Simulation summary

cubic Se (elemental selenium) (No. 221), under 1.5 GPa
functional: PET-OMat-S (machine-learned potential)
atomic volume: 22.2 Å^3/atom
experimental value: Se (P21/c) at ambient pressure: volume = 29.81 Å³/atom (299 K, diffraction)